DFT results

crystal; space group; system; experimental value; functional; remark; result
cubic Mo2MgO7; Pa-3; -; -; hybrid DFT (HSE06); -; calculated Eg 5.13 eV
tetragonal VBa2RbO5; I4/mcm; -; -; DFT (r2SCAN); -; "crystallographic density Dx 5.04 g/cm^3; energy relative to competing phases 60 meV per atom; E_coh 5.42 eV/atom"
monoclinic GaCdCuS3; Cm; (100)-oriented surface; -; DFT (r2SCAN); may be polar; surface energy σ 0.59 J/m^2
trigonal Ba24RhB8O24P7; P-3m1; -; -; DFT (r2SCAN); -; cell volume per atom 22.3 Å³ per atom
Sc12Co2RuSnSi2; Immm; -; -; DFT (r2SCAN); -; cell volume per atom 20.2 Å³ per atom
triclinic Ba6V12O37; P1; -; -; DFT (r2SCAN); -; "crystallographic density Dx 3.94 g/cm^3; energy relative to competing phases 24 meV per atom; E_coh 5.92 eV/atom"
tetragonal Ta24CsSi6Te24; P4/m; -; -; r²SCAN+rVV10; -; incompressibility 27 GPa
cubic AlF3; -; -; AlF3 (R-3c): volume = 10.92 Å³/atom (diffraction); r²SCAN0; -; cell volume per atom 11.4 Å³ per atom
orthorhombic GdSeI; Pmmn; -; -; hybrid DFT (HSE06); -; calculated Eg 3.08 eV
monoclinic NiKO2; C2/m; -; -; r²SCAN+U; -; crystallographic density Dx 3.14 g/cm^3
NiPd6Bi4Te4; P3m1; -; -; DFT (r2SCAN); -; heat of formation -0.29 eV/atom
tetragonal Zn2PtTa5; P-4m2; (001)-oriented surface; -; DFT (r2SCAN); -; surface energy σ 2.31 J/m^2
tetragonal HgAg2GeTe4; I-4; -; -; r²SCAN+rVV10; -; "crystallographic density Dx 6.55 g/cm^3; energy relative to competing phases 7 meV per atom; E_coh 2.73 eV/atom"
tetragonal CdLi2GeO4; I-42m; H at an interstitial site (H_i); -; the study of a defect in DD-RSH-CAM (with r²SCAN's lattice and size correction); -; "interstitial H donor level below the CBM (DD-RSH-CAM) 0.47 eV; defect acceptor ionization energy EA − EV from DD-RSH-CAM 5.29 eV; depth of the deepest CTL from the closest band edge (DD-RSH-CAM functional) 0.47 eV; DD-RSH-CAM formation energy of H_i⁺ at the VBM referenced to H2 gas -3.02 eV"
monoclinic TiCs3S3; C2/m; -; -; DFT (r2SCAN); -; "crystallographic density Dx 3.60 g/cm^3; energy relative to competing phases -7 meV per atom; E_coh 3.75 eV/atom"
triclinic PbAg4Na20Ge7Se28; P1; -; -; HSEsol; -; cell volume per atom 25.5 Å³ per atom